{"formula": "NbAlBa2O6", "sg": "Fm-3m", "case": "-2.4% uniaxial strain parallel to [111]", "xc": "DFT (r2SCAN)", "unit-cell edge length a [Å]": 7.938, "density ρ [g/cc]": 6.517, "mean nearest-neighbour distance [Å]": 2.129, "shortest bond length from Al to its first coordination sphere [Å]": 1.962, "longest center-to-vertex distance in the Al coordination polyhedron [Å]": 1.962, "average transverse strain [%]": 0.479}
{"formula": "L12 Pt3In", "sg": "Pm-3m", "case": "+0.8% biaxial strain in the (111) plane", "measured": "unstrained Pt3In (Pm-3m): volume = 15.86 Å³/atom (diffraction)", "xc": "DFT-PBEsol", "volume [A^3/atom]": 16.0}
{"formula": "ZrTiPdIn", "sg": "P4mm", "xc": "MACE-MPA-0 (machine-learned potential)", "volume [A^3/atom]": 18.9}
{"formula": "Pd3Ti2", "sg": "C2/m", "xc": "DFT (r2SCAN)", "formation energy per atom [eV/atom]": -0.59}
{"formula": "AlMg", "sg": "Cmcm", "xc": "DFT-PBEsol", "remark": "doubtful", "mean Fermi speed [10⁵ m/s]": 9.785}
{"formula": "YCuOTe", "sg": "P4/nmm", "xc": "DFT-PBEsol", "remark": "without LO-TO splitting", "top zone-centre optical mode [cm-1]": 489}
{"formula": "AlAuS2", "sg": "R-3m", "xc": "DFT-PBEsol", "CBM effective mass [m0]": 0.29}
{"formula": "Ga2ZnSiAs4", "sg": "I-42m", "case": "(100) plane strained biaxially by +2%, remaining dimensions unchanged", "xc": "OFR2", "theoretical band gap [eV]": 0.73}
{"formula": "AuYSrSe3", "sg": "Cmcm", "xc": "r²SCAN+SOC", "volume [A^3/atom]": 25.4}
{"formula": "Bi2CaSrBa2Br2", "sg": "R3m", "xc": "DFT-PBEsol", "static dielectric constant κ": 11.6}
{"formula": "Mo2WTaS8", "sg": "P3m1", "case": "(0001) plane strained biaxially by +1.5%, remaining dimensions unchanged", "xc": "DFT (LDA)", "density of electronic states g(E) within roughly 0.4 eV on either side of the Fermi level [states/eV per atom]": 0.187}
{"formula": "α-Ge3N4", "case": "+2.4% strain along [11-20], no Poisson relaxation", "measured": "unstrained Ge3N4 (Fd-3m): refractive index = 2.4 (Brillouin scattering combined with laser ultrasonics)", "xc": "DFT (r2SCAN)", "lowest Γ-point phonon frequency excluding acoustic modes (imaginary reported as negative) [cm-1]": 119.3, "average high-frequency dielectric constant": 4.879, "polarization-averaged long-wavelength refractive index": 2.209}
{"formula": "Ga5HfZr2", "sg": "I4mm", "xc": "hybrid DFT (HSE06)", "remark": "doubtful: it includes the strain energy of another functional's geometry", "formation energy per atom [eV/atom]": -0.52}
{"formula": "Al2RuRh", "sg": "Fm-3m", "xc": "DFT (r2SCAN)", "density ρ [g/cc]": 8.128, "mean nearest-neighbour distance [Å]": 2.577, "unit-cell edge length a [Å]": 5.951, "average distance from the Ru site to its 8 nearest neighbors [Å]": 2.577}
{"formula": "WTa3", "sg": "Immm", "xc": "HSEsol+SOC", "theoretical band gap [eV]": 0.00}
{"formula": "chalcopyrite InCuS2", "sg": "I-42d", "case": "biaxially strained by +3% in the (001) plane", "measured": "unstrained InCuS2 (chalcopyrite, I-42d): band gap = 1.53 eV", "xc": "GW (G0W0 from HSE06)", "theoretical minimum direct band gap [eV]": 0.964}
{"formula": "CdBe2S2Se", "sg": "Imm2", "case": "+1.6% uniaxial strain along [100]", "xc": "DFT-PBEsol", "static dielectric constant κ": 9.2}
{"formula": "AcF2I", "sg": "P-3m1", "xc": "r²SCAN+D3(BJ)", "volume [A^3/atom]": 24.2}
{"formula": "Ag7Pd", "sg": "Fm-3m", "xc": "HISS", "remark": "without LO-TO splitting", "top zone-centre optical mode [cm-1]": 169}
{"formula": "HgNa2Br2Cl2", "sg": "Cmmm", "xc": "BEEF-vdW", "volume [A^3/atom]": 28.4}
{"formula": "SnInAg10", "sg": "C2/m", "case": "biaxially strained by -1.5% in the (001) plane", "xc": "DFT-PBEsol", "remark": "without LO-TO splitting", "top zone-centre optical mode [cm-1]": 171}
{"formula": "ScInB2P4", "sg": "I-42m", "xc": "hybrid DFT (HSE06)", "theoretical minimum direct band gap [eV]": 0.647}
{"formula": "K4Na2AsP", "sg": "P-6m2", "xc": "PBEsol+D3(BJ)", "theoretical minimum direct band gap [eV]": 0.332}
{"formula": "PtTe", "sg": "R3m", "measured": "PtTe (P63/mmc): volume = 19.93 Å³/atom (diffraction)", "xc": "HSEsol", "volume [A^3/atom]": 21.7}